First-principles data

Tl2ZnF4 (I4/mmm) / B3PW91 / calculated band gap Eg: 5.18 eV
Y2S2Se (Immm, orthorhombic) / GW (G0W0@PBEsol) / calculated band gap Eg: 2.96 eV
LiO8 (C2/m, monoclinic) / LDA / calculated band gap Eg: 0.00 eV
wurtzite GaP (P63mc) / M11-L / calculated band gap Eg: 1.74 eV; vs experiment: GaP (P63mc): band gap 2.19 eV (nanostructure, film, 10 K, photoluminescence excitation)